DFT results

Calculations on tetragonal Pt₆SbSi in P4/mmm, #123 with HSE yield a calculated bandgap energy of 0.00 eV.

Calculations on trigonal Hg₃S₆Te₂Zn₅ in P3m1, #156 with Stillinger-Weber (force field) yield a C44 of 24.00 GPa, a Poisson's ratio (Hill) of 0.345, a polycrystalline longitudinal sound velocity of 4.670 km/s, an aggregate shear-wave velocity VS of 2.272 km/s and an elastic-constant Debye temperature TD of 263.9 K.

With mBEEF, we obtain for orthorhombic Sn₂Te in Cmcm, #63 a N(E) within ~0.2 eV of EF of 0.102 states/eV per atom.

With BEEF-vdW, we obtain for rhombohedral Pb₃S₃Te₄Zn₄ in R3m, #160 (remark: doubtful: it includes the strain energy of another functional's geometry) an enthalpy of formation of -0.43 eV per atom.

Calculations on CuAg3Au3In3 in P3m1 with PET-OMat-S (machine-learned potential) yield a minimum optical phonon frequency ω_min at the Γ point (imaginary modes negative) of 27.45 cm-1.

Calculations on AlCuS2 in R-3m with HSE yield a calculated minimum direct band gap of 3.403 eV and a hole effective mass (harmonic mean over directions) of 0.636 m_0. In the lab, AlCuS2 (I-42d) shows a band gap of 3.5 eV (optical absorption and thermoreflectance) and a hole mass of 1.1 m_e (single crystal, heavy holes, topmost valence band V1, from exciton translation mass 1.0-1.3, exciton reflectivity analysis).

Calculations on orthorhombic ClI₂Na₃ in Imm2, #44 with PBEsol+SOC yield a calculated bandgap energy of 3.28 eV.

With HSE06+D3, we obtain for triclinic C₈H₆N₂O₂S₄ in P1̄, #2 (at 2 gigapascals) a calculated minimum direct band gap of 1.769 eV.

With r²SCAN, we obtain for orthorhombic AlCuTi₂ in Pmmm, #47 ((001) biaxial strain, ε = +3%) a N(E) within ~0.2 eV of EF of 0.750 states/eV per atom, a strain-induced change in total energy of 19.05 meV per atom and an average in-plane stress (tensile positive) of 6.717 GPa.

Calculations on beta-SnS in Cmcm (+1% biaxial strain in the (010) plane) with mBJ yield an electron band mass of 0.27 m_0. Experimentally, unstrained SnS (orthorhombic, Pnma) has an electron mass of 0.45 m_e (density-of-states).

With DFT-LDA, we obtain for LiScRhPt in F-43m a N(E) within ~0.2 eV of EF of 0.324 states/eV per atom and a Fermi velocity averaged over the Fermi surface of 7.790 10⁵ m/s.

Calculations on orthorhombic Lu₂O₅Se in Aem2, #39 with r2SCAN+D3(BJ) yield an enthalpy of formation of -2.76 eV per atom.

Calculations on K2LiCrH6 in P-3m1 with MS2 yield an enthalpy of formation of -0.34 eV per atom.

With GGA-PBEsol, we obtain for orthorhombic Au₂U in Cmmm, #65 a length of lattice vector a of 4.807 Å, a b lattice parameter of 8.309 Å, a c-axis length of 2.926 Å, a calculated density of 17.96 g/cm³ and a mean nearest-neighbor separation of 2.822 Å.

With r²SCAN, we obtain for tetragonal LaO₆Pb₂Ta in I4/m, #87 an enthalpy of formation of -2.47 eV per atom.

Calculations on hexagonal CsPbCO₃H in P6̄m2, #187 (at 4.5 gigapascals) with DFT-LDA yield a calculated bandgap energy of 0.43 eV.

With GGA-PBEsol, we obtain for orthorhombic Sc₂Si₄Y in Immm, #71 an elastic-constant Debye temperature TD of 529.3 K.

With GGA-PBEsol, we obtain for ZrCuGe in P4/nmm a N(E) within ~0.2 eV of EF of 0.397 states/eV per atom.

With GGA-PBEsol, we obtain for rhombohedral CrFrS₂ in R3̄m, #166 (moments at tetrahedral angles) a mean nearest-neighbor separation of 2.682 Å.

Calculations on monoclinic C₆H₈N₈O₈ in C2/m, #12 (at 4.5 gigapascals) with rVV10 yield a calculated minimum direct band gap of 1.035 eV.

With optB88-vdW, we obtain for Hg2Zn5S7 in I-4m2 (remark: doubtful: it includes the strain energy of another functional's geometry) an enthalpy of formation of -0.71 eV per atom.

With EAM (force field), we obtain for tetragonal MoTi₄ in I4/m, #87 (+1.5% uniaxial deformation along [100]) a mean atomic volume of 17.3 Å³ per atom.

Calculations on tetragonal GdMnRuSi₂ in I4̄m2, #119 (with the lattice vectors of GdMnRuGe₂) with PBEsol+DMFT (remark: 4f levels left out) yield a calculated bandgap energy of 0.00 eV.

Calculations on beta-tridymite SiO2 in P63/mmc (+2.4% shear strain between [1-100] and [0001]) with GGA-PBEsol (remark: doubtful) yield a hole effective mass (harmonic mean over directions) of 1.459 m_0.